Simulation summary

Crystal  Symmetry  System  Theory  Remark  Result  measured
Co₄N  No. 221  biaxially strained by +1.5% in the (001) plane  r²SCAN  -  density of states within about 0.2 eV of the Fermi level 0.977 states/eV per atom; spin polarisation near the Fermi level -80.09 %; largest spin moment on one atom 2.096 μB; energy relative to the unstrained cell 6.088 meV/atom; mean in-plane stress, positive in tension 6.428 GPa  Co4N (Pm-3m): ordered moment = 1.43 μB (film, for Co, 300 K, XMCD)
WV2Se4Te2  P3m1  spins ferromagnetic  rev-vdW-DF2  -  formation energy -0.47 eV/atom  -
Mg3ZnPb2S4Se2  P1  +0.75% biaxial strain in the (001) plane  HSE  -  theoretical smallest direct gap 2.796 eV; energy relative to the unstrained cell 0.438 meV/atom; mean in-plane stress, positive in tension 0.383 GPa  -
MgHg₃S₂Se₂  No. 160  -  MS-B86bl  -  volume 27.5 Å³/atom  -
TiNbSn₂As₂  No. 99  biaxially strained by +4.5% in the (001) plane  r²SCAN  -  volume 21.3 Å³/atom  -
BaSrAl₄S₈  No. 21  biaxially strained by -1% in the (100) plane  TPSSh  -  theoretical band gap 4.78 eV  -
Ag₃SO₄F  No. 215  biaxially strained by -2.4% in the (001) plane  SevenNet-0 (machine-learned potential)  -  energy relative to the unstrained cell 0.511 meV/atom; mean in-plane stress, positive in tension -0.347 GPa  -
B7N3P3As  Imm2  +1.6% uniaxial strain along [001]  PET-OMAD-S+D3(BJ) (machine-learned potential)  -  energy relative to the unstrained cell 3.031 meV/atom; uniaxial stress, positive in tension 6.550 GPa  -
Cd₂SiTe₄  No. 121  fixed Hg₂SiTe₄ cell  GGA-PBEsol  -  elastic constant C33 33.76 GPa; elastic constant C44 19.44 GPa; Poisson's ratio (Hill average) 0.300; longitudinal speed of sound in a polycrystal 2.795 km/s; transverse speed of sound in a polycrystal 1.494 km/s; elastic Debye temperature 154.7 K  -
C₆H₁₄Se₅  No. 5  under 3 GPa pressure  rVV10  -  volume 10.8 Å³/atom  -
In5BAs6  Pm  +2% biaxial strain in the (001) plane, other dimensions held  GGA-PBEsol  -  reflectance at 589 nm 40.48 %; refractive index at 589 nm 3.893; extinction coefficient at 589 nm 1.491; refractive index at 193 nm 0.960; extinction coefficient at 193 nm 2.291  -
CBr4  I-42m  -  HISS+SOC  -  theoretical smallest direct gap 4.846 eV  -
Pb3GeS2SeTe  I4mm  -  SCAN+rVV10  doubtful: it includes the strain energy of another functional's geometry  formation energy -0.40 eV/atom  -
Al₃B₂As₅  No. 44  fixed Ga₃B₂As₅ cell  GGA-PBEsol  -  mean electron effective mass 0.30 m_e  -
CoGeOS  No. 129  -  r2SCAN+rVV10  -  formation energy -0.56 eV/atom  -
SnIn₂Se₄  No. 166  R3̄m ordered phase, 20% dissimilar pairs  r2SCAN+rVV10  -  volume 25.8 Å³/atom  -
TaPd₇  No. 225  -  HSE03  -  density of states within about 0.2 eV of the Fermi level 0.400 states/eV per atom  -
TaTiW2  Pm-3m  -  PET-OMat-S (machine-learned potential)  -  bulk modulus 201 GPa  -
Cs₂Cu₂HfTe₄  No. 21  -  r²SCAN  -  formation energy -0.84 eV/atom  -
Sc3CoGaAl2SnGe  Ima2  -  PET-OMat-S (machine-learned potential)  -  formation energy -0.64 eV/atom  -
Ca₂GeS₄  No. 11  ε_[001] = -2.4%, uniaxial  r²SCAN  -  theoretical band gap 2.59 eV  -
TiPd₂Au₄  No. 12  -  GGA-PBEsol  -  density of states within about 0.2 eV of the Fermi level 0.510 states/eV per atom  -
4H-ZnS  -  biaxially strained by -0.5% in the (112̄0) plane  PET-MAD-S 1.6 (machine-learned potential)  -  volume 19.5 Å³/atom  unstrained ZnS (4-layer polytype, P63mc): volume = 19.81 Å³/atom (diffraction)
IrNi₅  No. 189  -  r²SCAN  -  volume 11.3 Å³/atom  -
Ni₃Nb₂S₈  No. 164  -  DFT-LDA  not the ground state  theoretical band gap 0.00 eV  -
C₂₈F₁₄O₆  No. 14  -  HSEsol  -  theoretical smallest direct gap 1.644 eV  -
RuRh₄Ni₅  No. 156  biaxially strained by +2.25% in the (0001) plane  GGA-PBEsol  doubtful  net magnetic moment 0.37 μB/atom  -
InGa₃Al₄Se₈  No. 156  -  BEEF-vdW  -  mean electron effective mass 0.68 m_e  -
YRuPd  No. 74  -  PET-OMat-S (machine-learned potential)  -  formation energy -0.51 eV/atom  -
Mn₂MoN  No. 187  -  HSE  -  net magnetic moment 1.30 μB/atom  -
SnGeTe₃  No. 14  -  r2SCAN0  -  theoretical band gap 1.46 eV  -
YTaN2O  P4mm  on the lattice of LaTaN2O  BEEF-vdW  -  theoretical smallest direct gap 1.232 eV  unstrained YTaN2O (alloy, Pnma): band gap = 2.1 eV (diffuse reflectance)